DFT results

Crystal; Space group; Case; Theory; Remark; Volume per atom [Å^3/atom]; measured
P2SSe2; C2/m; at 0.5 GPa; r2SCAN+rVV10; -; 21.6; -
RhIrMnV; Pmmm, No. 47; +1.5% equibiaxial strain in (001); PBEsol; doubtful; 13.1; -
Sn₃Rh₅; Cmmm, No. 65; -3.6% equibiaxial strain in (001); r²SCAN; -; 15.4; -
Al₂AgS₃I; Cm, No. 8; -; LDA; -; 22.9; -
C2ClNO; P-1; at 1.5 GPa; r2SCAN+D3(BJ); -; 15.0; -
Rh3Ru5; P2/m; at 6 GPa; PBEsol; -; 13.2; -
AlBPSb; Pm, No. 6; -; r²SCAN; -; 19.3; -
CrNi3; Pmmm; +1.5% biaxial strain in the (001) plane; r²SCAN; -; 11.3; -
Fe9Al2Pt; P-3m1; -; PET-OMat-S (machine-learned potential); -; 12.4; -
ordered BaSi₀.₂₅Ge₀.₇₅; Cm, No. 8; -1.6% [010] uniaxial strain; MACE-MPA-0 (machine-learned potential); -; 32.9; -
Hg₃CdS₂Te₂; R3m, No. 160; -; vdW-DF-cx; -; 29.2; -
half-Heusler BiNiTb; -; -; r²SCAN; -; 22.5; -
MgAu2F12; P-4m2; -; LDA; -; 13.9; -
Fe3Pt2Ni; C2/m; -; MACE-MPA-0 (machine-learned potential); -; 13.4; -
MgPb₅Se₃Te₃; P3m1, No. 156; -3% equibiaxial strain in (11-20); HSE06; -; 29.3; -
BiInPdNi₃; P-6m2, No. 187; -; PBEsol; -; 15.2; -
WCrB₈; Pmn2₁, No. 31; at 4 gigapascals; PET-OMat-S (machine-learned potential); -; 7.9; -
NaScRuH6; F-43m; -; SevenNet-0 (machine-learned potential); -; 8.9; -
CoMo₇; Im-3m, No. 229; -; PET-OMat-S (machine-learned potential); -; 15.2; -
Ru₂MoZr₃Si₃; Amm2, No. 38; -0.5% [001] uniaxial strain; r²SCAN; -; 16.1; -
CuIrCoTi; P4₂22, No. 93; -; PBEsol; -; 12.7; -
Pb₂Y₅O₁₂; C2/m, No. 12; -; SevenNet-0 (machine-learned potential); -; 14.7; -
Co₄Si; I4/m, No. 87; parallel spins; PBEsol; -; 10.3; -
TaSc₂C₂; C2/c, No. 15; -; r2SCAN+SOC; -; 14.5; -
Nb3Si; I-4; -; PBEsol; -; 16.6; Nb3Si (Pm-3m): volume = 18.79 Å³/atom (diffraction)
scandium niobate; I4₁/amd, No. 141; -; WC; -; 12.9; -
cesium orthotitanate; C2/m, No. 12; -; r²SCAN; -; 24.7; -
Ta₃ZrBe₈; Fmmm, No. 69; -; LAK; -; 12.1; -
CaZnGe; P63/mmc; -; OFR2; -; 21.0; -
Ga₂In₂LuN₅; Immm, No. 71; -; PBEsol; -; 11.5; -
B₈P₆SbAs; Amm2, No. 38; -; HSE06; -; 12.5; -
TiMnIrNi; P42/mmc; -; PBEsol; doubtful: it relaxed to a cell whose proportions differ from the given one's by over 8%; 12.7; -